Simulation summary

DFT (PBEsol) gives MgCdZn₂O₄ in #111 a volume per atom of 12.8 Å³/atom.

HSE06 hybrid DFT predicts that B₅N₃PAs in #44 has a volume per atom of 8.2 Å³/atom.

PET-OMAD-S (machine-learned potential) gives B₆As₅N in #157 a volume per atom of 12.1 Å³/atom.

PET-OMat-S+D3(BJ) (machine-learned potential) predicts that In₂Ga₃AsBi₄ in #160 has a volume per atom of 32.7 Å³/atom.

DFT (PBEsol) gives TiRuAl in #63 a volume per atom of 14.9 Å³/atom.

r2SCAN meta-GGA gives KGeP in R3m a volume per atom of 25.2 Å³/atom.

WC predicts that Pt₃Ag₂Cu in #164 has a volume per atom of 15.0 Å³/atom.

PET-OMat-S (machine-learned potential) gives K6Au4BrCl in I4/mmm a volume per atom of 32.0 Å³/atom.

r2SCAN+rVV10+SOC predicts that Cs₂WO₂S₂ in #15 ((001) biaxial strain, ε = -1.5%) has a volume per atom of 27.0 Å³/atom.

DFT (PBEsol) gives HfIrPtNi in #47 a volume per atom of 14.6 Å³/atom.

SevenNet-0 (machine-learned potential) gives CdAl₄P₄Te in #160 (-1% strain applied along the [112̄0] axis) a volume per atom of 22.9 Å³/atom.

GFN1-xTB (tight binding) gives 3R-NbS2 in R3m (remark: doubtful: it relaxed to a cell whose proportions differ from the given one's by over 8%) a volume per atom of 15.9 Å³/atom.

PET-OMAD-S (machine-learned potential) predicts that ordered NaBr₀.₇₅I₀.₂₅ in #221 has a volume per atom of 28.0 Å³/atom.

DFT (PBEsol) gives MgTe in #216 a volume per atom of 33.4 Å³/atom. When MgTe (P63mc) is measured, the volume is 33.00 Å³/atom (diffraction).

HSE06 hybrid DFT predicts that Rb₂CdF₂I₂ in #139 has a volume per atom of 30.0 Å³/atom.

AM05 gives Sc₂ZnO₄ in #160 (under 8 GPa) a volume per atom of 11.7 Å³/atom.

MEAM (force field) gives WNi₄ in #87 (-2.4% strain applied along the [110] axis) a volume per atom of 11.6 Å³/atom. As measured, unstrained WNi4 (I4/m) has a volume of 11.67 Å³/atom (diffraction).

optB88-vdW gives AgGaTe2 in I-42d a volume per atom of 31.4 Å³/atom. In the lab, it shows a volume of 29.51 Å³/atom (diffraction).

DFT (PBEsol) predicts that Y₂TeH₄ in #166 has a volume per atom of 13.3 Å³/atom.

DFT (PBEsol) gives zinc-blende CdS in #216 (+0.5% strain applied along the [001] axis) a volume per atom of 24.7 Å³/atom. In experiments on unstrained CdS (F-43m), the volume is 24.81 Å³/atom (diffraction).

HSE06 hybrid DFT predicts that Cs₂SrCdBr₆ in #225 has a volume per atom of 38.5 Å³/atom.

r2SCAN meta-GGA gives Cs₂K₂AuCl₃ in #123 a volume per atom of 39.3 Å³/atom.

HSE06 hybrid DFT gives NbVO5 in Ama2 a volume per atom of 20.1 Å³/atom.

r2SCAN+D3(BJ) predicts that K₂Ba₂AsP in #115 has a volume per atom of 37.6 Å³/atom.